Computed values

With rev-vdW-DF2, we obtain for In2PI [P-6m2] (at 1 GPa) a change in volume of -6.716 %. Calculations on Ga3AlAs4 [Cm] with DFT-LDA yield a formation energy of -0.34 eV/atom. Calculations on Sc2V2IrCu [P4/mmm] with SevenNet-l3i5 (machine-learned potential) (remark: without LO-TO splitting) yield a highest zone-center phonon of 271 cm-1. Calculations on Co₃Ir₂Si₁₀ [C2/m, no. 12] with MACE-MPA-0 (machine-learned potential) yield a shear modulus (Hill average) of 43.58 GPa, a Young's modulus (Hill average) of 120.9 GPa, a Poisson's ratio (Hill average) of 0.387, a longitudinal speed of sound in a polycrystal of 5.954 km/s, a transverse speed of sound in a polycrystal of 2.559 km/s and an elastic Debye temperature of 357.1 K. Calculations on an atomically thin sheet of ordered InSe₀.₇₅S₀.₂₅ with GGA-PBEsol (remark: doubtful) yield an ionization potential of 5.95 eV. With PBE+D3(BJ), we obtain for AgBiO₂ [P4mm, no. 99] (remark: doubtful: the cell is unstable against strain in DFT) an elastic constant C11 of 59.66 GPa, an elastic constant C12 of 150.7 GPa, an elastic constant C13 of 40.87 GPa, an elastic constant C33 of 52.88 GPa and an elastic constant C44 of 13.37 GPa. Calculations on an atomically thin sheet of CdH₂O₂ with r²SCAN yield a lowest optical phonon at the zone centre (negative if imaginary) of 227.2 cm⁻¹. Calculations on PdSe [P42/m] with RPBE yield a density of states within about 0.4 eV of the Fermi level of 0.206 states/eV per atom. With SCAN, we obtain for normal spinel Al₂MgO₄ a calculated smallest direct gap of 6.220 eV. With GGA-PBE, we obtain for Al₈CoLu₂ [P4/mmm, no. 123] a calculated band gap of 0.00 eV. Calculations on AlGa₅P₆ [Pm, no. 6] with GGA-PBEsol yield a lattice constant a of 6.665 Å, a lattice constant b of 3.850 Å, a lattice constant c of 9.427 Å, a density of 3.853 g/cm³, a mean distance to the nearest neighbour of 2.355 Å and a β of the conventional cell of 90.02 °. Calculations on cubic Ag₂O (-2.4% biaxial strain parallel to (001)) with GGA-PBEsol yield an energy relative to the unstrained cell of 0.161 meV/atom and a mean in-plane stress, positive in tension of -0.108 GPa. Calculations on O₆SnSr₂Ti [Pmm2, no. 25] with GGA-PBEsol yield a density of 5.749 g/cm³, a mean distance to the nearest neighbour of 2.097 Å, a lattice constant a of 3.983 Å, a lattice constant b of 7.929 Å, a lattice constant c of 4.004 Å and a mean distance from the Sr site to its 8 nearest neighbours of 2.780 Å. Calculations on Ge₂SbTe₅V [P3m1, no. 156] with rVV10 yield a density of states at the Fermi level of 0.504 states/eV per atom, a spin polarisation near the Fermi level of 92.36 % and a largest spin moment on one atom of 2.095 μB. Calculations on Ag₃Br₂H [P-3m1, no. 164] with GGA-PBE yield a formation energy of -0.06 eV/atom. With GGA-PBE, we obtain for Mg2Zn2S3Se [Amm2] (+2% biaxial strain in the (100) plane) a longest distance from S to its first shell of neighbours of 2.514 Å and a strain normal to the (100) plane of -1.417 %. Calculations on Co₃Mn₂Pt₃ [Pmm2, no. 25] with r²SCAN (remark: doubtful: it relaxed to a cell whose proportions differ from the given one's by over 8%) yield a volume of 13.6 Å³/atom. Calculations on Al2B3N3P2 [Cm] (at 10 GPa) with GGA-PBE yield a hole mass (harmonic mean over directions) of 0.442 m_e. Calculations on Ge3Si [P-6m2] (-1.5% uniaxial strain along [0001]) with DFT-LDA yield a volume of 21.6 Å³/atom. Calculations on BRe₃ [Cmcm, no. 63] (at a pressure of 5 GPa) with DFT-LDA yield a density of states within about 0.2 eV of the Fermi level of 0.551 states/eV per atom. Calculations on AlAsGaSb [Pmm2, no. 25] with GGA-PBE yield a calculated band gap of 0.19 eV. Calculations on ordered Ge₀.₂₅Si₀.₇₅O₂ [C2, no. 5] (-2.4% biaxial strain parallel to (001)) with GGA-PBEsol yield a volume of 14.0 Å³/atom. Experiment gives SSeSn (alloy, P-3m1) a band gap of 1.59 eV (nanostructure, diffuse reflectance). Calculations on SSeSn [Cm, no. 8] (+2% [010] uniaxial strain) with DFT-LDA yield a calculated band gap of 0.39 eV. Experiment gives unstrained CuInO2 (R-3m) a volume of 13.60 Å³/atom (diffraction). With r2SCAN+rVV10, we obtain for 2H-CuInO₂ (-2.4% biaxial strain parallel to (0001)) a volume of 13.1 Å³/atom. Calculations on Nb₃O₈W [P2/m, no. 10] with r²SCAN yield a volume of 11.6 Å³/atom. With PET-OMat-S (machine-learned potential), we obtain for Bi₂K₃O₉Ta [P4/mmm, no. 123] a bulk modulus of 101 GPa. Calculations on ordered Mg₀.₅Zn₀.₅O [Cm, no. 8] with DFT-LDA yield an electron effective mass of 0.25 m_e. With MACE-MPA-0 (machine-learned potential), we obtain for Ag8SbAs3 [Amm2] a lowest optical phonon at the zone centre (negative if imaginary) of 41.30 cm⁻¹. With PBE0, we obtain for ordered AlSb₀.₂₅As₀.₇₅ [P-43m, no. 215] a calculated band gap of 2.10 eV. With PET-OMAD-S (machine-learned potential), we obtain for CuGaSTe [I2₁2₁2₁, no. 24] a volume of 22.3 Å³/atom. Calculations on As₃BiMg₆ [R-3m, no. 166] (+1.5% biaxial strain parallel to (0001)) with PET-OMat-S (machine-learned potential) yield a volume of 25.9 Å³/atom. Calculations on ordered MgSe₀.₈Te₀.₂ [I-4m2, no. 119] with GGA-PBEsol yield a calculated smallest direct gap of 1.973 eV.